Crystal, Symmetry, Method, Remark, Electron effective mass m* [m₀], experiment
Sc2VPO8, "I-4m2, no. 119", DFT (PBEsol), -, 1.55, -
bismuth oxyselenide, "Immm, no. 71", DFT (PBEsol), -, 0.30, "Bi2O2Se (tetragonal anti-ThCr2Si2 type, I4/mmm): electron mass 0.17 m_e (single crystal, in the basal plane, Shubnikov-de Haas)"
MnZnP2O7, "C2, no. 5", DFT (r2SCAN), -, 0.44, -
ordered Ca0.8Ba0.2Te, "I4/mmm, no. 139", optB88-vdW, -, 0.30, -
RbSrBi, "P4/nmm, no. 129", DFT (r2SCAN), -, 0.19, -
AlGeO3, "P-31m, no. 162", LAK, -, 0.44, -
In2CS, "I-42d, no. 122", DFT-LDA, -, 0.09, -
AgSnSeF, "P4/nmm, no. 129", DFT (PBEsol), doubtful, 0.26, -
Ba2WO5, "C2/c, no. 15", DFT (PBEsol), -, 0.77, -
Zn3Al2Te6, "R3, no. 146", DFT (r2SCAN), -, 0.17, -
Rb2CdF4, "I4/mmm, no. 139", DFT (r2SCAN), -, 0.52, -
CdB2PbO6, "R-3, no. 148", DFT (PBEsol), -, 0.48, -
TlIn2H3F6, "C2/m, no. 12", DFT (PBEsol), -, 0.58, -
Ba2MnH7, "Cm, no. 8", HISS+SOC, -, 0.70, -
Cs5AgI4, I4/mmm, r²SCAN+D4, -, 0.52, -
BaMg3O4, Cmmm, vdW-DF-cx, -, 0.28, -
CoSnCl6, R-3, DFT (r2SCAN), -, 1.92, -
ordered In0.2Al0.2Ga0.6P0.2As0.8, "Cm, no. 8", DFT (PBEsol), -, 0.05, -
CdHgC4N4Se3S, P1, DFT (PBEsol), -, 1.30, -
Ag2CdSiSeTe3, "Cm, no. 8", DFT-LDA, doubtful: the gap is so narrow that the bands may be inverted, 0.06, -
ordered SrBr0.75Cl1.25, "Pm, no. 6", DFT-LDA, -, 0.35, -
HfTeH2, "I4mm, no. 107", TASK, -, 0.45, -
NaAlZrO4, "I-4, no. 82", HSEsol, -, 0.60, -
FrCsAgGaF6, "F-43m, no. 216", EV93, -, 0.47, -